hcp Co in P6₃/mmc, +1% uniaxial strain parallel to [11̄00] by HSE (remark: doubtful: the cell isn't fully relaxed) => mean atomic volume 12.1 Å3/atom; vs experiment: unstrained Co (P63/mmc): volume = 11.08 Å³/atom (diffraction)